tetragonal AcBi2O4Br (No. 123) by DFT (r2SCAN) => V/N 19.3 A^3/atom
BaAu2O4 (Cmmm) by DFT (r2SCAN) => V/N 17.6 A^3/atom [experiment: BaAu2O4 (I41/a): volume = 15.14 Å³/atom (diffraction)]
tetragonal cesium copper sulfide (CsCu4S3) (No. 123) by r2SCAN+rVV10 => plasma energy (minimum over polarisation directions) 0.68 eV, solar absorptivity of a planar surface 77 %, localized surface plasmon resonance quality factor −ε1/ε2 at 633 nm 0.00, spectral reflectance at 633 nm 16 %
orthorhombic CsHgSbSe3 (No. 36) by r2SCAN+rVV10 => V/N 31.7 A^3/atom